DFT results

[PBEsol+D3(BJ)] RbSTl (space group P3m1, No. 156): volume = 32 Å³ per atom
[r²SCAN] Ni2SnV (space group Fm-3m, No. 225), cell parameters taken from NbNi2Sn: density of states within about 0.2 eV of the Fermi level = 1.037 states/eV per atom, mean Fermi velocity = 2.359 10⁵ m/s, spin polarisation near the Fermi level = 39.42 %, largest spin moment on one atom = 1.977 μB
[MS0] Ca2Hf3O8 (space group C2/m): formation energy = -3.6 eV per atom
[r²SCAN] ScSiZr2 (space group I-4m2, No. 119), cell parameters taken from ScZr2Al (remark: without LO-TO splitting): highest zone-center phonon frequency = 241 cm⁻¹
[optPBE-vdW] NbWSSe3 (space group P3m1): formation energy = -0.8 eV per atom
[AM05] FePt (space group Amm2) (remark: doubtful: it includes the strain energy of another functional's geometry): formation energy = -0.1 eV per atom [lab value: FePt (P4/mmm): formation enthalpy = -46 kJ/mol (high-temperature direct synthesis calorimetry)]
[PBEsol] Ag2CaCl6Pb (space group R3, No. 146) (remark: without LO-TO splitting): highest zone-center phonon frequency = 229 cm⁻¹
[r²SCAN] La3CuN (space group P4/mmm) (remark: doubtful): density of states within about 0.2 eV of the Fermi level = 0.803 states/eV per atom
[HSE06+D3(BJ)] dichlorodifluoromethane (space group Fdd2, No. 43): computed band gap = 7.4 eV
[LDA] Al2Co3Mg (space group P4/mmm, No. 123): volume = 12 Å³ per atom
[TASK] B1 magnesium selenide, +2.4% uniaxial strain parallel to [001]: computed band gap = 4.0 eV [lab value: unstrained MgSe (zinc blende, F-43m): band gap = 4.05 eV (300 K)]
[r²SCAN] Heusler Fe2GaMn (remark: not the ground state): volume = 12 Å³ per atom
[MS0] Heusler Co2FeGe, +0.8% uniaxial strain parallel to [111]: density of states within about 0.2 eV of the Fermi level = 0.238 states/eV per atom, mean Fermi velocity = 6.702 10⁵ m/s, spin polarisation near the Fermi level = 31.99 %, largest spin moment on one atom = 3.047 μB, energy relative to the unstrained cell = 0.750 meV/atom, uniaxial stress, positive in tension = 2.600 GPa
[r²SCAN] GeNi5 (space group Cmmm, No. 65): density of states within about 0.2 eV of the Fermi level = 0.828 states/eV per atom, spin polarisation near the Fermi level = -56.43 %, largest spin moment on one atom = 0.503 μB
[LDA+SOC] cadmium nitride (space group P-3m1, No. 164), cell parameters taken from Ca3N2: density of states within about 0.2 eV of the Fermi level = 0.111 states/eV per atom
[LDA] Hg2Mg2Se3Te (space group P-4m2, No. 115), (100) plane strained biaxially by -0.8%: volume = 28 Å³ per atom
[r2SCAN+D3(BJ)-ATM] HfMgO5Si (space group C2/c, No. 15): hole mass (harmonic mean over directions) = 3.078 m_e
[r²SCAN] AgIn2LaMg3 (space group P-4m2, No. 115): volume = 25 Å³ per atom
[MS1] AsPRu4Si2Sr2 (space group Amm2, No. 38): formation energy = -0.7 eV per atom
[PBEsol] ClCs4I4Tl (space group I4, No. 79): lowest optical phonon at the zone centre (negative if imaginary) = 22.73 cm⁻¹
[PBEsol] Ca6GeO8 (space group Fm-3m): volume = 14 Å³ per atom
[PBEsol] LiInO2 (space group I-42d): volume = 13 Å³ per atom
[HSE06] CsF6KZr (space group P312, No. 149), (10-10) plane strained biaxially by -3%: computed smallest direct gap = 8.908 eV
[r²SCAN] NbMo2Pt (space group P4/mmm): formation energy = -0.2 eV per atom